Simulation summary

1. KTlTeSe4 (space group Cm), +2.4% biaxial strain in the (001) plane: MN12-SX calculated band gap E_g 1.57 eV
2. GdCuMnGe2 (space group I-4m2), -2.4% biaxial strain in the (100) plane: DFT (PBEsol) calculated band gap E_g 0.00 eV
3. Sr3CaBr8 (space group I4/mmm): GW (G0W0@r2SCAN) calculated band gap E_g 6.30 eV
4. Ta2Co (space group I4/mcm), +1% equibiaxial strain in (110): HSE06 hybrid DFT calculated band gap E_g 0.00 eV [measured: unstrained Ta2Co (C16, I4/mcm): band gap = 0 eV (a metal, no gap)]
5. ScAuAg (space group I4mm), +2% [110] uniaxial strain, lateral dimensions fixed: r2SCAN meta-GGA calculated band gap E_g 0.00 eV
6. TiTa2Nb5 (space group I4/mmm), on the lattice of TiTa2W5: mBEEF calculated band gap E_g 0.00 eV
7. GaAl3N4 (space group R3m), +2% equibiaxial strain in (0001): GW (G0W0@PBE) calculated band gap E_g 4.14 eV [measured: Al0.75Ga0.25N (alloy, wurtzite, P63mc): band gap = 5.25 eV (film, 300 K, deep-UV photoluminescence)]
8. pyrite-type silica, at p = 1.5 GPa: DFT (PBEsol) calculated band gap E_g 4.45 eV [measured: SiO2 (amorphous, fused silica) at ambient pressure: band gap = 9.0 eV (298 K)]
9. W (space group Im-3m), +0.75% uniaxial strain along [110]: HSE06 hybrid DFT calculated band gap E_g 0.00 eV [measured: unstrained W (Im-3m): band gap = 0 eV (a metal, no gap)]
10. Sr2Ca4TeSe5 (space group C2/m): DSH calculated band gap E_g 3.17 eV
11. Ag3SO4F (space group P-43m), at p = 4 GPa: PBEsol+D3(BJ) calculated band gap E_g 0.53 eV
12. hcp Fe (space group P63/mmc): vdW-DF3-opt1 calculated band gap E_g 0.00 eV [measured: Fe (phase not stated): band gap = 0 eV (a metal, no gap)]